| Compound | Space group | System | Method | Volume per atom [Å³/atom] | experimental value |
|---|---|---|---|---|---|
| galena (PbS) | - | - | DFT-PBEsol | 25.6 | volume = 26.15 Å³/atom (diffraction) |
| BaCaNb2O6 | P4/mmm, no. 123 | - | MACE-MPA-0 (machine-learned potential) | 13.7 | - |
| AlIn3N3Sb | R3m, no. 160 | - | DFT-PBEsol | 17.9 | - |
| InVCSn | P3m1 | at 2 GPa | DFT-PBE | 19.3 | - |
| Al4C6Hf3 | R-3m, no. 166 | (0001) biaxial strain, ε = +1.5% | DFT-PBEsol | 12.1 | - |
| LiScTa | P63/mmc, no. 194 | - | DFT-r2SCAN | 18.6 | - |
| TiSnS4 | Imma | -0.5% uniaxial strain along [001] | DFT (LDA) | 20.3 | - |
| SnSiGe2 | Pmm2 | - | DFT-PBEsol | 19.7 | - |